DFT results

According to r²SCAN, K<sub>2</sub>CuVSe<sub>2</sub>S<sub>2</sub> (P-1) has a calculated electronic band gap of 1.29 eV.
At the HSE06 level, SbAs (P6<sub>3</sub>mc) shows a calculated electronic band gap of 1.86 eV. As measured, SbAs (R3m) has a band gap of 0 eV (metallic, no gap).